First-principles data

* tetragonal Rh<sub>3</sub>CuAl<sub>4</sub> in P4/mmm, tetragonal: r2SCAN unit-cell parameter a 2.962 Å, c lattice constant 11.98 Å, ρ 7.588 g/cm^3, mean nearest-neighbour (NN) spacing 2.572 Å
* orthorhombic Au<sub>5</sub>Ag in Cmmm, orthorhombic: r2SCAN unit-cell parameter a 4.088 Å, b 12.54 Å, c lattice constant 4.090 Å, ρ 17.31 g/cm^3, mean nearest-neighbour (NN) spacing 2.891 Å, min. Ag–1NN distance 2.891 Å
* cubic silver iodide in Fm-3m, cubic: PBEsol unit-cell parameter a 5.984 Å, ρ 7.277 g/cm^3, mean nearest-neighbour (NN) spacing 2.992 Å, I–neighbour distance averaged over the 6 closest atoms 2.992 Å [expt.: AgI (iodyrite, hexagonal, P63mc): density 5.69 g/cm³ (specific gravity)]
* NbMoS3Se in P3m1: rVV10 unit-cell parameter a 3.332 Å, c lattice constant 12.45 Å, ρ 5.049 g/cm^3, mean nearest-neighbour (NN) spacing 2.492 Å
* trigonal MgCd<sub>2</sub>Hg<sub>3</sub>Te<sub>6</sub> in P3m1, trigonal: r2SCAN unit-cell parameter a 4.638 Å, c lattice constant 22.62 Å, ρ 6.370 g/cm^3, mean nearest-neighbour (NN) spacing 2.831 Å
* orthorhombic Ca<sub>3</sub>SiO in Imma, orthorhombic, +1% (001) biaxial strain: HSE06 unit-cell parameter a 6.712 Å, b 9.494 Å, c lattice constant 6.638 Å, ρ 2.580 g/cm^3, mean nearest-neighbour (NN) spacing 2.517 Å, min. Ca–1NN distance 2.366 Å [expt.: Ca3SiO (Imma): a = 6.668, b = 9.43, c = 6.668 Å (single crystal, 295 K, single-crystal XRD, on the paper's own axes)]
* trigonal Ga<sub>2</sub>AlN<sub>2</sub>P in P3m1, trigonal, -1% (11-20) biaxial strain: r2SCAN unit-cell parameter a 3.342 Å, c lattice constant 8.371 Å, ρ 4.587 g/cm^3, mean nearest-neighbour (NN) spacing 2.002 Å, min. Ga–1NN distance 1.943 Å, longest Ga–neighbour distance in the first coordination sphere 2.022 Å
* monoclinic mercury(II) molybdate in C2/c, monoclinic, +2.4% [100] uniaxial strain: r2SCAN (remark: doubtful: two programs disagree under PBEsol) unit-cell parameter a 11.55 Å [expt.: HgMoO4 (C2/c): a = 11.282, b = 6.055, c = 5.154 Å (structure determination, on the paper's own axes)]
* trigonal Sn<sub>2</sub>TiS<sub>2</sub>Se<sub>4</sub> in P-3m1, trigonal, +3% (0001) biaxial strain: r2SCAN+D3(BJ) unit-cell parameter a 3.812 Å, c lattice constant 17.76 Å, ρ 4.942 g/cm^3, mean nearest-neighbour (NN) spacing 2.644 Å, min. Se–1NN distance 2.707 Å, longest Se–neighbour distance in the first coordination sphere 2.708 Å
* monoclinic Ti<sub>2</sub>NbV<sub>2</sub>Fe in C2/m, monoclinic, -1.5% (100) biaxial strain: r2SCAN unit-cell parameter a 8.392 Å, b 5.048 Å, c lattice constant 4.843 Å, ρ 6.487 g/cm^3, mean nearest-neighbour (NN) spacing 2.558 Å, min. Ti–1NN distance 2.803 Å
* orthorhombic Hf<sub>2</sub>ZrAlC<sub>4</sub> in Pmmm, orthorhombic: r2SCAN unit-cell parameter a 3.254 Å, b 4.625 Å, c lattice constant 6.445 Å, ρ 8.957 g/cm^3, mean nearest-neighbour (NN) spacing 2.272 Å
* monoclinic AlB<sub>2</sub>N<sub>3</sub> in Cm, monoclinic, 8 GPa: r2SCAN+rVV10 unit-cell parameter a 5.588 Å, b 2.611 Å, c lattice constant 6.881 Å, ρ 3.045 g/cm^3, mean nearest-neighbour (NN) spacing 1.524 Å, min. B–1NN distance 1.464 Å
* TlAsTe2 in R3m: PBEsol unit-cell parameter a 4.149 Å, c lattice constant 23.86 Å, ρ 7.486 g/cm^3, mean nearest-neighbour (NN) spacing 2.991 Å
* ZrS3 in P21/m, -3% uniaxial strain along [010]: r2SCAN+D3(BJ) unit-cell parameter a 5.163 Å, b 3.525 Å, c lattice constant 9.073 Å, ρ 3.799 g/cm^3, mean nearest-neighbour (NN) spacing 2.328 Å, min. Zr–1NN distance 2.587 Å [expt.: ZrS3 (P21/m): a = 5.111, b = 3.618, c = 8.973 Å (powder XRD at room temperature, on the paper's own axes); unstrained ZrS3 (P21/m): density 3.82 g/cm³]
* rhombohedral rubidium hexafluoroiridate(V) in R-3m, rhombohedral: r2SCAN unit-cell parameter a 7.764 Å, c lattice constant 7.517 Å, ρ 4.973 g/cm^3, mean nearest-neighbour (NN) spacing 2.021 Å
* D022 TaPd<sub>3</sub>, -1.5% (001) biaxial strain: r2SCAN unit-cell parameter a 3.837 Å, c lattice constant 8.129 Å, ρ 13.88 g/cm^3, mean nearest-neighbour (NN) spacing 2.713 Å, min. Pd–1NN distance 2.713 Å, longest Pd–neighbour distance in the first coordination sphere 2.795 Å [expt.: unstrained TaPd3 (D022, I4/mmm): a = 3.88, c = 7.978 Å]